First-principles data

According to r²SCAN+rVV10, MoAl2GaTe6 (P1) has a density of 5.39 g cm⁻³, an E_hull (compound itself excluded from the hull) of 42 meV atom⁻¹ and a cohesive energy of 3.55 eV atom⁻¹.
At the r²SCAN level, Cu5Si2S (P-1) shows an E_f of -0.14 eV atom⁻¹.
At the HSE level, V2MgS3 (P6_3/mmc) shows a computed energy gap of 3.06 eV.
According to r²SCAN, WSc (Fd-3m) has a magnetic moment of 0.00 μB/atom.
According to r²SCAN, Zr2Mn3Ge (P63/mmc) has a bulk elastic modulus of 95 GPa.
At the r²SCAN level, the (100) surface of BiGa2OF7 (Imm2) shows a surface energy per unit area of 0.41 J/m².
According to r²SCAN+rVV10, AgLuCaTe3 (P2_1/m) has a density of 6.76 g cm⁻³, an E_hull (compound itself excluded from the hull) of 8 meV atom⁻¹ and a cohesive energy of 4.21 eV atom⁻¹.
At the r²SCAN level, AlCu3O6 (Pmma) shows a V/N of 9.6 Å³/atom.
At the r²SCAN+rVV10 level, CdCuSi3As5 (P1) shows a V/N of 21.6 Å³/atom.
At the r²SCAN+rVV10 level, ScHfC2N5 (C2/m) shows a V/N of 13.1 Å³/atom.
At the G₀W₀@HSE06 level, CdRb2OF2 (Immm) shows a minimum direct G0W0 band gap (HSE06 starting point) of 4.65 eV and a difference between the lowest direct and fundamental band gaps (E_dir − E_g) from G₀W₀ on top of HSE06 of 0.76 eV.
At the HSE06+D3 level, RhAg2SiSe5 (P-1) shows a computed direct gap E_g^dir of 0.92 eV and a density of 6.50 g cm⁻³.
According to r²SCAN+U, NbScNi2O6 (P-1) has a magnetic moment of 0.00 μB/atom.
According to r²SCAN, RuSi3 (I4/mmm) has a density of 4.67 g cm⁻³, an E_hull (compound itself excluded from the hull) of 338 meV atom⁻¹, a cohesive energy of 5.16 eV atom⁻¹ and a density of states at the Fermi level of 0.32 per eV per atom.
According to r²SCAN+U, CrGa2O5 (C2/m) (remark: the magnetic order is undecided) has a largest atomic magnetic moment of 1.88 μ_B, a J_s of 0.28 T and a min(E_non-FM) − E_FM of 0.0 meV per magnetic atom.
According to r²SCAN+rVV10, SnCu4O4 (P4_2/nmc) has a density of 4.57 g cm⁻³, an E_hull (compound itself excluded from the hull) of 373 meV atom⁻¹ and a cohesive energy of 4.12 eV atom⁻¹.
At the r²SCAN level, In3C (P21/m) shows a density of 6.60 g cm⁻³, a cohesive energy of 3.69 eV atom⁻¹ and a density of states at the Fermi level of 0.35 per eV per atom.
At the r²SCAN level, ZnHgBe4P4 (P-4m2) shows a V/N of 15.9 Å³/atom.
At the r²SCAN+U+rVV10 level, V2O5 (C2/m) shows a V/N of 12.5 Å³/atom. Experiment gives V2O5 (Pmmn) a volume of 12.80 Å³/atom (292 K, diffraction).
According to r²SCAN, SrB2TeO6 (P-1) (spin-paired calculation) has a computed direct gap E_g^dir of 3.44 eV.
According to r²SCAN, Pd3V2 (Immm) has a magnetic moment of 0.00 μB/atom.
According to r²SCAN+U+rVV10, Bi2CoO5 (P1) has a largest atomic magnetic moment of 1.79 μ_B, a J_s of 0.00 T and an abs(P(E_F)) of 0.00 %.
At the r²SCAN level, Zr2Fe17 (P63/mmc) shows a rigidity modulus of 73 GPa and an elastic modulus (E) of 190 GPa.
According to r²SCAN, SnFe4MoTi2(100) surface (P4/mmm) has a surface energy per unit area of 2.07 J/m².
According to r²SCAN, HfCu2O4 (P2/c) has a largest atomic magnetic moment of 0.69 μ_B, a J_s of 0.00 T and a min(E_non-FM) − E_FM of -5 meV per magnetic atom.
According to r²SCAN+U, Cu2LaNaO4 (I4/mmm) has a magnetic moment of 0.00 μB/atom.
At the a constant relaxation time in r²SCAN with spin-orbit coupling level, InAuZn2O4 (R3m) (temperature: 300) shows a Seebeck coefficient α (no doping, 300 K) of 14 μV/K.
According to r²SCAN, Nb4Zr3N8 (Cm) has an E_f of -1.52 eV atom⁻¹.
According to r²SCAN+rVV10, Al2Be3C3 (R-3m) has a computed energy gap of 1.32 eV.
According to r²SCAN+rVV10, GaSnO4N (Pc) has an E_f of -1.15 eV atom⁻¹.
According to r²SCAN+rVV10, pyrite-type CoTe2 has a magnetic moment of 0.32 μB/atom.
At the r²SCAN+rVV10 level, Nb2TaSe5 (P1) (remark: the magnetic order is undecided) shows a largest atomic magnetic moment of 0.18 μ_B, a J_s of 0.00 T, an abs(P(E_F)) of 55 % and a min(E_non-FM) − E_FM of 0.0 meV per magnetic atom.